DFT results

Within PBEsol, YPd2Si2 [I4/mmm] is found to have a density of electronic states g(E) within roughly 0.2 eV on either side of the Fermi level of 0.510 states/eV per atom, a modulus of rigidity (Hill average) of 58.45 GPa, a Hill-averaged Young's modulus of 154.5 GPa, a stiffness matrix element C11 of 213.0 GPa, a stiffness matrix element C12 of 74.81 GPa and a stiffness matrix element C13 of 128.6 GPa.

Within PBE, MgSr₃O₄ [Pm3̄m] is found to have a calculated band gap Eg of 2.11 eV.

Within vdW-DF2, bcc Nb is found to have a volume of 19.3 Å³ per atom. In experiments on it, the volume is 18.56 Å³/atom (diffraction).

antifluorite K₂Te (uniaxial strain ∥ [001]: +2%, transverse dimensions constant) was studied in PET-OMat-S+D3(BJ) (machine-learned potential), where its E_strained − E_unstrained equals 1.384 meV per atom and its σ_uniaxial (tensile > 0) equals 0.495 GPa.

Within PBEsol, SnCs [Cmcm] is found to have a lowest optical-branch frequency at the BZ center (negative for an imaginary mode) of 32.57 cm^-1.

AgCo₂Al [P4/mmm] was studied in MACE-MPA-0 (machine-learned potential), where its formation energy equals 0.07 eV atom⁻¹.

ordered Al₀.₅Ga₀.₅Sb [P4̄m2] was studied in LDA, where its volume equals 28.0 Å³ per atom.

TaN [P6̄2m] was studied in r²SCAN, where its lattice parameter along the a axis equals 5.199 angstrom, its cell length c equals 2.911 angstrom, its density equals 14.25 g cm⁻³ and its nearest-neighbor distance averaged over all atoms equals 2.082 angstrom. Experimentally, it has a = 5.191, c = 2.906 Å (ε, hexagonal) and a density of 14.1 g/cm³ (hexagonal, directly measured, not X-ray density).